Computed values

Q: What does PBE give for the (11-20) face of ZrHfCN (space group P3m1) (8.0 Å film)?
A: The WF is 3.45 eV.

Q: What does optB88-vdW give for a Br dopant on a S site (BrS) (site 1 of 3) in MoNbS3Se (space group P3m1) (1 in 12) (remark: doubtful: the cells may differ in a second way, such as a distortion that only some of them made, so their differences needn't come from the stated change)?
A: The density of states within about 0.4 eV of the Fermi energy is 0.484 states/eV per atom.

Task: estimate the PBE+D3(BJ) result for a two-dimensional crystal of Sn2MgO3 (space group Cmc21) (1 layer).
Answer: ionisation energy 4.96 eV

Q: What does PBEsol give for the (11-20) face of GaAgNBr (space group R3m) (5.0 Å film)?
A: The mean nearest-neighbour distance is 2.080 Å, the slab thickness between the outermost nuclei is 5.087 Å and the closest atom–atom distance is 1.836 Å.

Task: estimate the PBE result for Bi2FeAlO6 (space group R3).
Answer: magnetization M 0.50 Bohr magnetons per atom

Task: estimate the rSCAN result for TaNb2C3 (space group P-3m1).
Answer: density of states within about 0.4 eV of the Fermi energy 0.331 states/eV per atom

Q: What does PBEsol give for an As dopant on a S site (AsS) (next to 3 Cd and 1 Hg) in ordered Cd0.5Hg0.25Zn0.25S (space group P3m1) (6.25% As) (remark: doubtful: the moment doesn't fit the electron count, so bands are partly filled on this k-mesh)?
A: The cell spin magnetic moment is 0.558 Bohr magnetons and the maximum local spin moment is 0.127 Bohr magnetons.

Task: estimate the PBEsol result for NbMnAs2 (space group P-3m1).
Answer: V/N 15.9 Å^3/atom

Task: estimate the HSE06@PBE result for a two-dimensional crystal of PtSnS4 (space group C2/m) (1 layer).
Answer: calculated energy band gap 2.06 eV

Q: What does PBEsol give for C substituting for B in Co2B (space group I4/mcm) (12.5% C)?
A: The density of states within about 0.4 eV of the Fermi energy is 1.049 states/eV per atom, the spin polarisation near the Fermi level is -50.20 %, the cell spin magnetic moment is 15.95 Bohr magnetons and the maximum local spin moment is 1.073 Bohr magnetons.

Q: What does PBE give for the (001) face of C11b MoSi2 (15.7 Å film)?
A: The density of states within about 0.2 eV of the Fermi energy is 0.246 states/eV per atom.

Task: estimate the PBEsol result for a neutral Al-on-As antisite defect (AlAs) in ordered AlP0.5As0.5 (space group P-4m2) (32-atom cell).
Answer: average outward relaxation of the first-neighbor shell around the defect 0.093 Å and maximum change in position of a host atom 0.178 Å

Q: What does LDA give for a Zn dopant on an Al site (ZnAl) in ordered InGa0.5Al0.5O3 (space group P-6m2) (1 in 4)?
A: The a-axis lattice constant is 3.276 Å, the c lattice constant is 11.86 Å, the ⟨d⟩ from the doped site to its 5 NNs is 1.977 Å and the relative change in volume per atom is 1.010 %.

Task: estimate the LDA result for alpha′-Ag3In (space group Pm-3m) (remark: doubtful).
Answer: density of states within about 0.4 eV of the Fermi energy 0.324 states/eV per atom

When LiF (Fm-3m) is measured, the ionisation energy is 12 eV (photoemission threshold, Eg + Ea).
Q: What does PBE+D3(BJ) give for the (110) surface of LiF (space group Fm-3m) (12.9 Å film)?
A: The ionisation energy is 7.15 eV.

Measurements on La (P63/mmc) find a volume of 37.42 Å³/atom (diffraction).
Q: What does AM05 give for double hexagonal close-packed La?
A: The V/N is 35.2 Å^3/atom.

Q: What does PET-OMat-S (machine-learned potential) give for a two-dimensional crystal of PdAs2 (space group I4/mmm) (1 layer) (remark: doubtful: it includes the strain energy of another functional's geometry)?
A: The E_form is -0.03 eV/atom.

Q: What does SCAN give for a Mg dopant on a Li site (MgLi) (next to 1 Bi, 10 Li and 3 Sb) in Li6SbBi (space group R-3m) (under -0.5% of biaxial strain in the (0001) plane ({111} on the underlying cubic axes), 1 in 24) (remark: doubtful: it includes the strain energy of another functional's geometry)?
A: The ΔE_sub is 1.25 eV.

Q: What does PBE give for a neutral vacancy on the C sublattice (VC) in CrTiCN (space group R3m) (28-atom cell) (remark: not the ground state)?
A: The average outward relaxation of the first-neighbor shell around the defect is 0.140 Å and the maximum change in position of a host atom is 0.180 Å.

In experiments on NiSi (Pnma), the work function is 4.82 eV.
Task: estimate the PBE result for the (001) surface of B20 NiSi (space group P213) (11.2 Å film).
Answer: WF 4.70 eV

Q: What does r²SCAN give for a two-dimensional crystal of BiSbS3 (space group P21/m) (2 layers)?
A: The ionisation energy is 5.99 eV.

Task: estimate the PBE0@PBE result for a two-dimensional crystal of ZrHf2S6 (space group C2/m) (2 layers).
Answer: ionisation energy 7.20 eV

Q: What does HSE06@PBE give for the (110) surface of Cs2SnBr2I4 (space group Imm2) (20.6 Å film)?
A: The E_vac − E_CBM is 5.02 eV.

Q: What does PBE give for the (110) surface of chalcopyrite AgGaS2 (space group I-42d) (10.2 Å film)?
A: The surface formation energy is 0.33 J m⁻².